First-principles data

We ran PBEsol on Ta₄Ni₃ (101̄1) (P6/mmm) (non-spin-polarized) and found that its work function Φ is 3.8 eV.
We ran r2SCAN on TiTa₃Si₂ (110) (Fmm2) and found that its work function Φ is 4.0 eV.
When BaCa₇Ge₁₆O₄₀ (Cm) is calculated with r²SCANh, the ΔHf is -2.3 eV per atom.
When Ag₂GaBO₄ (I4̄) is calculated with r2SCAN, the mass per unit volume is 6.65 g/cm3, the energy above the lowest-energy combination of other phases is 77 meV per atom and the cohesive energy (E_coh) is 4.74 eV per atom.
We ran r2SCAN on ZrTi4C5 (I4/m) and found that its magnetization M is 0.0 μB per atom.
When Sc2Au (Pnma) is calculated with r2SCAN, the lowest formation energy of an AB + BA antisite defect pair is 2.59 eV.
When D03 Fe₃Co (211) (Fm3̄m) is calculated with r2SCAN, the E_surf is 2.8 J m⁻².
When LiCaMgSiN₃ (C2/m) is calculated with r²SCAN+rVV10, the computed bandgap energy is 3.5 eV. As measured, LiCaMgSiN3 (C2/m) has a band gap of 4.6 eV (powder, doped, UV/vis reflectance edge).
We ran r²SCAN+U on a neutral oxygen monovacancy in manganostibite (Mn₇SbO₈(AsO₄)) and found that its vacancy-induced change in total magnetic moment is 0.00 μB.
We ran r²SCAN+rVV10 on BiSc₃S₆ (001) (P2₁/m) and found that its E_surf is 0.8 J m⁻².
When Nb₂W₃Mo₄ (202̄1) (P3̄m1) is calculated with r2SCAN, the E_surf is 3.4 J m⁻².
We ran r2SCAN on a neutral oxygen monovacancy in orthorhombic perovskite CaIrO₃ and found that its vacancy-induced change in total magnetic moment is 0.15 μB.
When NaGe₃SbTe₅ (001) (Cm) is calculated with r²SCAN+rVV10, the E_surf is 0.3 J m⁻².
When Ba3O2 (I41md) is calculated with r2SCAN, the compression modulus is 19 GPa.
When CdAl2O4 (R3m) is calculated with r2SCAN, the mass per unit volume is 5.05 g/cm3 and the cohesive energy (E_coh) is 5.44 eV per atom.
We ran r2SCAN on CaHoGaO₄ (Pnma) and found that its compression modulus is 133 GPa.